Computed values

With r2SCAN, we obtain for tetragonal Sr2MnMoO6 (space group I4/m, #87) a largest atomic moment of 4.01 μB, a magnetisation of 0.00 T and a lead of parallel spins over the best other order of -37.6 meV per magnetic atom. When Sr2MnMoO6 (P21/c) is measured, the ordered moment is 4.17 μB (for Mn, 1.8 K, neutron powder diffraction).
Calculations on hexagonal ordered Zr0.5Ti0.5C (space group P63/mmc, #194) with r2SCAN yield a net magnetic moment of 0.00 μB/atom.
Calculations on orthorhombic KNaBi2Ti4O12 (space group Amm2, #38) with r2SCAN yield a density of 5.59 g/cm³, an energy above competing phases of 10 meV/atom and a cohesive energy of 5.61 eV/atom.
Calculations on tetragonal manganese(II) iodide (space group P42/nmc, #137) with r2SCAN+U+rVV10 yield a calculated least direct gap of 3.32 eV. Experiment gives MnI2 (P-3m1) a band gap of 4.4 eV (film, 1 layer, scanning tunnelling microscopy and spectroscopy).
Calculations on monoclinic Lu2NbO5(OH) (space group Pc, #7) with r2SCAN yield a density of 7.98 g/cm³, an energy above competing phases of 26 meV/atom and a cohesive energy of 6.61 eV/atom.
With r2SCAN, we obtain for tetragonal KCrF4 (space group P4/mbm, #127) a magnetisation μ0M in r2SCAN of 0.00 T.
Calculations on B2 rhodium aluminide (space group Pm-3m, #221) with PBE yield a volume of 13.5 Å³/atom.
With r2SCAN, we obtain for cubic Cr2OsN4 (space group Fd-3m, #227) a density of 8.08 g/cm³, an energy above competing phases of 313 meV/atom, a cohesive energy of 5.08 eV/atom and a states at Fermi level of 0.50 per eV per atom.
Calculations on half-Heusler MnNiSb with PBE yield a volume of 17.2 Å³/atom. Experimentally, MnNiSb (F-43m) has a volume of 17.29 Å³/atom (diffraction).
Calculations on rocksalt terbium arsenide with PBE yield a formation energy of -1.55 eV/atom. Experiment gives it a formation enthalpy of -75 kcal/mol (NaCl structure).
Calculations on rhombohedral barium hexafluorotitanate (space group R-3m, #166) with r2SCAN+U yield a formation energy of -3.95 eV/atom.
With r2SCAN, we obtain for cubic PbCu6O8 (space group Fm-3m, #225) a density of 6.04 g/cm³, an energy above competing phases of 4 meV/atom and a cohesive energy of 4.06 eV/atom. Experiment gives it a density of 6.1 g/cm³ (murdochite, calculated from unit cell, X-ray).
Calculations on cubic aluminum niobate (space group F-43m, #216) with r2SCAN yield a net magnetic moment of 0.00 μB/atom.
Calculations on orthorhombic LaLuSe3 (space group Cmcm, #63) with HSE06 yield a formation energy of -2.18 eV/atom.
With r2SCAN, we obtain for orthorhombic sodium gallium hydride (space group Cmcm, #63) a volume of 13.0 Å³/atom. In experiments on it, the volume is 13.32 Å³/atom (diffraction).
With r2SCAN, we obtain for orthorhombic Sc3IrC4 (space group Immm, #71) a density of 6.69 g/cm³, an energy above competing phases of -19 meV/atom, a cohesive energy of 6.83 eV/atom and a states at Fermi level of 0.28 per eV per atom.
With r2SCAN, we obtain for tetragonal MnGaAl (space group I4mm, #107) a net magnetic moment of 1.01 μB/atom.
Calculations on Hg3Se2Cl2 (space group I213) with PBE yield a density of 6.72 g/cm³, an energy above competing phases of -56 meV/atom and a cohesive energy of 1.70 eV/atom. In the lab, it shows a density of 7.65 g/cm³ (cubic, X-ray density).
With r2SCAN, we obtain for rhombohedral Li2PdTeO6 (space group R3, #146) a net magnetic moment of 0.00 μB/atom.
Calculations on cubic nickel chloride (space group Fd-3m, #227) with r2SCAN+U yield a net magnetic moment of 0.67 μB/atom.
Calculations on monoclinic K2CoVO4(OH) (space group P21, #4) with r2SCAN+U yield a lead of the best altermagnetic order over the best other of 0.0 meV per magnetic atom, a mean altermagnetic splitting of 0.007 eV and a largest altermagnetic splitting of 0.04 eV.
Calculations on cubic Ca3NF3 (space group Pm-3m, #221) with r2SCAN yield a net magnetic moment of 0.00 μB/atom.
Calculations on WTeSe (space group R3m) with rev-vdW-DF2 yield a calculated band gap of 0.61 eV.
With r2SCAN, we obtain for rhombohedral Ba6V2W2O17 (space group R-3m, #166) a formation energy of -3.03 eV/atom.